Compound  Space group  Theory  Heat of formation [eV atom⁻¹]  experiment
Ti3AlC  Pm-3m  DFT (r2SCAN)  -0.7  -
Ge$_3$Te$_4$  No. 166  vdW-DF3-opt2  -0.1  -
cuprous aluminate (CuAlO$_2$)  No. 122  DFT (r2SCAN)  -2.1  -
La$_3$P$_2$Te  No. 12  DFT (r2SCAN)  -1.9  -
Ag2CdGeSe4  I-4  hybrid DFT (HSE06)  -0.4  -
Ca4Au3Sb  I4/mmm  r2SCAN+rVV10  -0.9  -
AgBi$_3$  No. 44  r2SCAN+rVV10  0.2  -
ordered Sr$_{0.8}$Ca$_{0.2}$O  No. 87  DFT (r2SCAN)  -3.0  -
Li3IrIn4  I4/mmm  r2SCAN+rVV10  -0.3  -
InGa$_2$Te$_3$  No. 12  DFT (r2SCAN)  -0.4  -
LiSnF$_3$  No. 14  r2SCAN+rVV10  -2.7  -
BaCd2O3  Imm2  DFT (r2SCAN)  -1.8  -
CaAg$_2$S$_2$  No. 164  DFT (r2SCAN)  -1.0  -
BaSmCuS3  Cmcm  r2SCANh  -2.0  -
orthorhombic distrontium silicide  -  DFT (r2SCAN)  -0.5  formation enthalpy = -119.1 kJ/mol (powder, 298 K, Knudsen effusion mass spectrometry and weight loss)
Pb2Ti3O8  Cmc21  DFT (r2SCAN)  -2.6  -
Ca$_2$Ti$_3$O$_8$  No. 12  r2SCANh  -3.4  -
YPd$_2$Ga  No. 62  DFT (r2SCAN)  -0.9  -
Ti6ON2  Pnnm  DFT (r2SCAN)  -1.6  -
Li4Pd3  R-3m  vdW-DF-cx  -0.3  -
potassium hexachloroniobate(V) (KNbCl$_6$)  No. 15  r2SCAN+rVV10  -1.8  -
Sb$_4$SiS$_7$  No. 164  HSE06+D3  -0.2  -
Sc$_2$TiO$_5$  No. 36  r2SCAN+rVV10  -3.7  -
Sc4Ga4O11  P1  DFT (r2SCAN)  -2.8  -
Pd2AgSi4  R-3m  DFT (r2SCAN)  -0.1  -
FeGaAl  Pmmm  DFT (r2SCAN)  -0.2  -
ThCu$_2$P$_2$  No. 164  hybrid DFT (HSE06)  -0.9  -
PbHo5Te4  I4/m, No. 87  r2SCAN+rVV10  -1.4  -
MgTi$_4$C$_3$  No. 166  DFT (r2SCAN)  -0.8  -
CaMgSn$_2$As$_4$  No. 82  r2SCAN+rVV10  -0.5  -
LiIn$_3$P$_2$S$_2$  No. 42  DFT (r2SCAN)  -0.7  -
ordered Hg$_{0.8}$Zn$_{0.2}$Se  No. 160  DFT (r2SCAN)  -0.4  -